At the r²SCAN level, V3S (P4_2/nbc) shows an average linear CTE at 100 K of 3.6 10⁻⁶/K, an average linear CTE at 200 K of 7.0 10⁻⁶/K, an average linear CTE at 300 K of 8.2 10⁻⁶/K, an average linear CTE at 400 K of 8.7 10⁻⁶/K, an average linear CTE at 500 K of 9.0 10⁻⁶/K and an average linear CTE at 700 K of 9.3 10⁻⁶/K.
At the r²SCAN level, CoFeP (Pnma) shows an average linear CTE at 100 K of 7.1 10⁻⁶/K, an average linear CTE at 200 K of 12.6 10⁻⁶/K, an average linear CTE at 300 K of 14.5 10⁻⁶/K, an average linear CTE at 400 K of 15.4 10⁻⁶/K and an average linear CTE at 500 K of 16.0 10⁻⁶/K.
At the r²SCAN level, SC16 GaAs shows an average linear CTE at 1000 K of 9.4 10⁻⁶/K and an average linear CTE at 1300 K of 9.4 10⁻⁶/K.
According to r²SCAN, anti-CdI2-type Ti2O has an average linear CTE at 100 K of 2.5 10⁻⁶/K, an average linear CTE at 200 K of 6.1 10⁻⁶/K, an average linear CTE at 300 K of 7.7 10⁻⁶/K, an average linear CTE at 400 K of 8.4 10⁻⁶/K, an average linear CTE at 500 K of 8.8 10⁻⁶/K and an average linear CTE at 700 K of 9.2 10⁻⁶/K.
At the r²SCAN level, orthorhombic TiY2O5 shows an average linear CTE at 100 K of 2.8 10⁻⁶/K, an average linear CTE at 200 K of 5.9 10⁻⁶/K, an average linear CTE at 300 K of 7.3 10⁻⁶/K, an average linear CTE at 400 K of 8.0 10⁻⁶/K, an average linear CTE at 500 K of 8.4 10⁻⁶/K and an average linear CTE at 700 K of 8.8 10⁻⁶/K.
At the r2SCAN+rVV10 level, Al2CuAgTe4 (I-4) shows an average linear CTE at 1000 K of 8.6 10⁻⁶/K and an average linear CTE at 1300 K of 8.6 10⁻⁶/K.
According to r²SCAN, YSc3O6 (Ia-3) has an average linear CTE at 100 K of 1.9 10⁻⁶/K, an average linear CTE at 200 K of 5.4 10⁻⁶/K, an average linear CTE at 300 K of 7.1 10⁻⁶/K, an average linear CTE at 400 K of 7.9 10⁻⁶/K, an average linear CTE at 500 K of 8.3 10⁻⁶/K and an average linear CTE at 700 K of 8.7 10⁻⁶/K.
According to r²SCAN, ZnBaO2 (P3_121) has an average linear CTE at 100 K of 5.2 10⁻⁶/K, an average linear CTE at 200 K of 8.4 10⁻⁶/K, an average linear CTE at 300 K of 9.8 10⁻⁶/K, an average linear CTE at 400 K of 10.4 10⁻⁶/K, an average linear CTE at 500 K of 10.8 10⁻⁶/K and an average linear CTE at 700 K of 11.1 10⁻⁶/K.
At the r²SCAN level, B13C2 (R-3m) shows an average linear CTE at 100 K of 0.0 10⁻⁶/K, an average linear CTE at 200 K of 0.8 10⁻⁶/K, an average linear CTE at 300 K of 2.3 10⁻⁶/K, an average linear CTE at 400 K of 3.5 10⁻⁶/K, an average linear CTE at 500 K of 4.4 10⁻⁶/K and an average linear CTE at 700 K of 5.3 10⁻⁶/K. As measured, it has a linear thermal expansion coefficient of 4.76 10⁻⁶/K (in the basal plane, 293 to 708 K, X-ray diffraction).
According to r²SCAN, luzonite AlGa3As4 (P-43m) has an average linear CTE at 100 K of 2.4 10⁻⁶/K, an average linear CTE at 200 K of 5.1 10⁻⁶/K, an average linear CTE at 300 K of 6.0 10⁻⁶/K, an average linear CTE at 400 K of 6.4 10⁻⁶/K, an average linear CTE at 500 K of 6.5 10⁻⁶/K and an average linear CTE at 700 K of 6.7 10⁻⁶/K.
According to r²SCAN, Zn3CdS4 (P-43m) has an average linear CTE at 1000 K of 7.9 10⁻⁶/K and an average linear CTE at 1300 K of 8.0 10⁻⁶/K.
At the r2SCAN+rVV10 level, orthorhombic GeS (Pnma) shows an average linear CTE at 1000 K of 11.3 10⁻⁶/K and an average linear CTE at 1300 K of 11.3 10⁻⁶/K.
At the r²SCAN level, Rh4Mg8B (Fd-3m) shows an average linear CTE at 1000 K of 12.4 10⁻⁶/K and an average linear CTE at 1300 K of 12.5 10⁻⁶/K.
According to r2SCAN+rVV10, CuAu-ordered Ga2SbAs (P-4m2) has an average linear CTE at 1000 K of 7.1 10⁻⁶/K and an average linear CTE at 1300 K of 7.1 10⁻⁶/K.
At the r²SCAN level, V3B4 (Immm) shows an average linear CTE at 1000 K of 8.1 10⁻⁶/K and an average linear CTE at 1300 K of 8.3 10⁻⁶/K.
At the r²SCAN level, InPdLa (P-62m) shows an average linear CTE at 1000 K of 14.8 10⁻⁶/K.
At the r²SCAN level, ilmenite-type ZnGeO3 (R-3) shows an average linear CTE at 100 K of 4.0 10⁻⁶/K, an average linear CTE at 200 K of 6.9 10⁻⁶/K, an average linear CTE at 300 K of 8.5 10⁻⁶/K, an average linear CTE at 400 K of 9.3 10⁻⁶/K, an average linear CTE at 500 K of 9.8 10⁻⁶/K and an average linear CTE at 700 K of 10.3 10⁻⁶/K.
According to r²SCAN, zincblende GeSi (F-43m) has an average linear CTE at 1000 K of 5.7 10⁻⁶/K and an average linear CTE at 1300 K of 5.7 10⁻⁶/K.
According to r²SCAN, MgMoN2 (P63/mmc) has an average linear CTE at 1000 K of 7.8 10⁻⁶/K and an average linear CTE at 1300 K of 8.0 10⁻⁶/K.
At the r²SCAN level, X2-Lu2SiO5 shows an average linear CTE at 100 K of 2.6 10⁻⁶/K, an average linear CTE at 200 K of 4.7 10⁻⁶/K, an average linear CTE at 300 K of 5.8 10⁻⁶/K, an average linear CTE at 400 K of 6.4 10⁻⁶/K, an average linear CTE at 500 K of 6.8 10⁻⁶/K and an average linear CTE at 700 K of 7.2 10⁻⁶/K.
At the r²SCAN level, La2SiO5 (C2/c) shows an average linear CTE at 1000 K of 9.4 10⁻⁶/K and an average linear CTE at 1300 K of 9.5 10⁻⁶/K.
At the r2SCAN+rVV10 level, cubic SnTe shows an average linear CTE at 100 K of 23.0 10⁻⁶/K, an average linear CTE at 200 K of 24.0 10⁻⁶/K, an average linear CTE at 300 K of 25.0 10⁻⁶/K, an average linear CTE at 400 K of 25.0 10⁻⁶/K, an average linear CTE at 500 K of 25.0 10⁻⁶/K and an average linear CTE at 700 K of 25.0 10⁻⁶/K. Measurements on SnTe (Fm-3m) find a linear thermal expansion coefficient of 20.8 10⁻⁶/K (300 K).
According to r²SCAN, CaNb2O6 (Pbcn) has an average linear CTE at 1000 K of 10.2 10⁻⁶/K.
At the r²SCAN level, Au2Nb3 (I4/mmm) shows an average linear CTE at 100 K of 6.5 10⁻⁶/K, an average linear CTE at 200 K of 8.3 10⁻⁶/K, an average linear CTE at 300 K of 8.7 10⁻⁶/K, an average linear CTE at 400 K of 8.9 10⁻⁶/K, an average linear CTE at 500 K of 9.0 10⁻⁶/K and an average linear CTE at 700 K of 9.1 10⁻⁶/K.